Computed values

- ZnO (zinc(II) oxide): DFT (PBE) volume per atom 12.3 Å^3/atom [lab value: volume 11.90 Å³/atom (293 K, diffraction)]
- ordered ZrGe0.5Si0.5O4 (I-4): HSE06@PBE theoretical VBM–CBM gap 6.03 eV
- LiCuClBr(11-20) slab (P3m1), 5.8 Å film: WC E_vac − E_CBM 2.33 eV
- FeAu7 (I4/mmm), Fe-site vanadium, 1 in 4: DFT (PBEsol) density of states within about 0.4 eV of the Fermi energy 0.737 states/eV per atom, spin polarisation near the Fermi level 28.00 %, total magnetization of the cell 0.228 Bohr magnetons, maximum site-projected spin moment 3.120 Bohr magnetons
- TiMoN2 (P-6m2): PET-OMAD-S (machine-learned potential) Hill shear modulus 159.8 GPa, E_Hill 406.2 GPa, elastic stiffness coefficient c11 505.6 GPa, elastic stiffness coefficient c12 193.1 GPa, elastic stiffness coefficient c13 183.0 GPa, elastic stiffness coefficient c33 527.9 GPa
- Bi2FeAlO6 (R3), Bi-site Ti (Ti_Bi) (site 2 of 2), 1 in 8: DFT (PBEsol) (remark: not the ground state) total magnetization of the cell 19 Bohr magnetons, maximum site-projected spin moment 3.896 Bohr magnetons
- NaBaPdH3 (P63/mmc), Sr substituting for Na, 1 in 6: MACE-MPA-0 (machine-learned potential) substitutional energy -0.80 eV
- CsRbHfF6 (P3m1): vdW-DF-C09 CBM effective mass 1.18 m₀